compound; symmetry; system; observed; functional; remark; average volume per atom [Å³/atom]
SnGeSTe; R3m, no. 160; -1.2% (0001) biaxial strain; -; PBEsol; -; 24.8
GeZrO3; Pm-3m; -; -; PBEsol; -; 13.7
defect chalcopyrite CdAl2Te4; -; -; -; CHGNet 0.3.0 (machine-learned potential); -; 34.5
TaNbCo6; P4/mmm, no. 123; -; -; PBEsol; -; 11.5
Nb2AsP; Cm; -3% uniaxial strain along [100]; -; PBEsol; -; 16.1
Cu6SeTe5; P3m1; at 1.5 GPa; -; MACE-MPA-0 (machine-learned potential); -; 23.5
In2GaAsSb2; Imm2, no. 44; +1.2% (010) biaxial strain; -; r2SCAN; -; 31.3
HfZrTi2O8; C2/m, no. 12; -; -; CHGNet 0.3.0 (machine-learned potential); -; 11.8
Mn6FeNi; Pm-3; -; -; r2SCAN; doubtful; 10.4
InGa2SbAs2; P3m1, no. 156; -; -; PET-OMAD-S (machine-learned potential); -; 26.5
BaSrTi2O6; P4mm, no. 99; -; -; CHGNet 0.3.0 (machine-learned potential); -; 12.9
cubic SrTiO3; -; -4.5% (111) biaxial strain; unstrained SrTiO3 (Pm-3m): volume 11.91 Å³/atom (diffraction); r2SCAN; -; 11.2
HfZrN2; P3m1, no. 156; -; -; revPBE; -; 12.1
KNiS6I; P312, no. 149; -; -; PBEsol; -; 25.7
VTa2CN2; P3m1, no. 156; -; -; PBEsol; -; 10.2
Hf2Ru2AsP; P-6, no. 174; -2% (0001) biaxial strain; -; LDA; -; 14.7
HfSnGe4Si2O16; Cm, no. 8; -2% (100) biaxial strain; -; PET-OMAD-S (machine-learned potential); -; 9.5
HfZr2Nb2C2N3; Imm2, no. 44; -; -; PBEsol; -; 11.5
NbP; Fm-3m, no. 225; -; -; LDA; doubtful: the pseudopotential, basis or grid may have caused an error; 15.8
Cs6Ni2O5; C2/m, no. 12; -; -; PBE+U; -; 26.1
Ge7C; P-43m, no. 215; -; -; PET-MAD-S 1.6 (machine-learned potential); -; 19.7
Fe7Pd; Im-3m, no. 229; -; -; EAM (force field); -; 12.0
Ta2O5; Pmmn, no. 59; uniaxial [010] strain of -0.75%; unstrained Ta2O5 (Pmmm): volume 12.73 Å³/atom (diffraction); PBE; -; 14.1
ferroelectric LiTaO3; R3c, no. 161; -; volume 10.57 Å³/atom (293 K, diffraction); CHGNet 0.3.0 (machine-learned potential); -; 10.9